First-principles data

* ZnCdC$_2$O$_6$ (R$\bar{3}$, no. 148), 1 + 1 superlattice: DFT (PBEsol) average volume per atom 10 Å³ per atom
* tantalum disulfide (TaS$_2$), two-dimensional crystal, two layers, parallel, S over a hollow: DFT (LDA) WF 6.3 eV
* CuAu-I ordered InGaAs2 (P-4m2): DFT (r2SCAN) calculated bandgap 0.3 eV; vs measured: Ga0.5In0.5As (alloy): band gap = 0.8 eV (polycrystal, 100 K, direct, n = 5e16 to 2.5e18 cm-3, photoconductivity)
* CsKNa$_2$Au$_4$ (Pmmm, no. 47), 2 + 2 superlattice: DFT (PBEsol) average volume per atom 26 Å³ per atom
* ZrSSe, sheet, two layers, parallel, Se over Se: DFT (LDA) bilayer binding energy 0.220 J m⁻²
* Nb$_6$IrAu (P$\bar{4}$m2, no. 115), 2 + 2 superlattice: SCAN calculated bandgap 0.0 eV
* carbon (C), two-dimensional crystal, two layers, parallel, C over C: DFT (PBEsol) calculated bandgap 0.0 eV
* AlGaP2 (P3m1), 3 + 3 superlattice: DFT (PBE) average volume per atom 21 Å³ per atom
* TaInSeS (Pmm2, no. 25), 1 + 1 superlattice: DFT (PBEsol) heat of formation -0.8 eV/atom
* BiSbTe$_3$, two-dimensional crystal, two layers, parallel, Te over Te: hybrid DFT (HSE06) (remark: doubtful) VBM depth below vacuum 5.1 eV
* HfSeTe, sheet: PBE+D3(BJ) WF 4.8 eV
* Mo$_2$W$_2$S$_4$Se$_3$Te (Pm, no. 6), 2 + 2 superlattice: rSCAN hole effective mass (harmonic mean over directions) 0.907 mₑ
* IrPt (R$\bar{3}$m, no. 166), 1 + 1 superlattice: DFT (PBEsol) average volume per atom 15 Å³ per atom
* AlInGa4P6 (No. 156), 2/2 SL: DFT (PBEsol) heat of formation -0.4 eV/atom
* InGaSe$_2$, two-dimensional crystal, two layers, turned 180°, Se over Ga: PBE+D3 (remark: doubtful: it includes the strain energy of another functional's geometry) bilayer binding energy 0.269 J m⁻²
* TiSi2C3 (P63mc): PET-OMAD-S+D3(BJ) (machine-learned potential) heat of formation -0.1 eV/atom
* rock-salt HgO (Fm-3m): DFT (r2SCAN) average volume per atom 14 Å³ per atom; vs measured: HgO (Imm2): volume = 16.13 Å³/atom (diffraction)
* LaYCl$_6$ (P$\bar{6}$, no. 174): MACE-MPA-0 (machine-learned potential) average volume per atom 26 Å³ per atom
* Al$_2$PbGeI$_2$, two-dimensional crystal, two layers, turned 180°, I over Al: PBE+D3(BJ) near-Fermi-level density of states (DOS, window half-width ≈ 0.2 eV) 0.342 states/eV per atom, bilayer binding energy 0.275 J m⁻²
* CaLaPbSn$_5$ (Pmmm, no. 47), 2 + 2 superlattice: DFT (r2SCAN) near-Fermi-level density of states (DOS, window half-width ≈ 0.4 eV) 0.429 states/eV per atom
* Cs$_2$CdPbF$_6$ (Fm$\bar{3}$m, no. 225), 1 + 1 superlattice: DFT (LDA) average volume per atom 19 Å³ per atom
* ZrTi (P$\bar{6}$m2, no. 187), 3 + 3 superlattice: EAM (force field) average volume per atom 21 Å³ per atom
* fct CoPt, 1 + 1 superlattice: PET-OMat-S (machine-learned potential) average volume per atom 13 Å³ per atom; vs measured: CoPt (P4/mmm): volume = 13.34 Å³/atom (diffraction)
* Ti$_2$SiPb (Pmmm, no. 47): DFT (PBE) (remark: doubtful: the cell's symmetry or starting geometry may have kept it from a lower structure) heat of formation -0.1 eV/atom